Computed values

compound  symmetry  case  theory  remark  V/N [A^3/atom]  measured
half-Heusler CuMgSb  -  -  LDA  -  18.8  volume = 19.55 Å³/atom (diffraction)
K3InBr4  I4/mmm  +3.6% biaxial strain in the (001) plane  PET-OMat-S (machine-learned potential)  -  39.9  -
FeTe  Fm-3m  -  MS2  not the ground state  19.8  FeTe (P63/mmc): volume = 17.67 Å³/atom (diffraction)
VS2  R-3m  biaxially strained by -1.6% in the (0001) plane  r2SCAN+D3(BJ)  -  16.8  -
Ag2ZnGeS2Se2  Fmm2  -  PET-OMAD-S (machine-learned potential)  -  22.5  -
CuAu3Sc2  P4mm  -  PBEsol  -  17.1  -
coesite (SiO2)  -  biaxially strained by -1% in the (010) plane  non-SCC DFTB (tight binding)  -  10.9  unstrained SiO2 (C2/c): volume = 11.38 Å³/atom (diffraction)
RuW2Ta  F-43m  -  LDA  -  15.3  -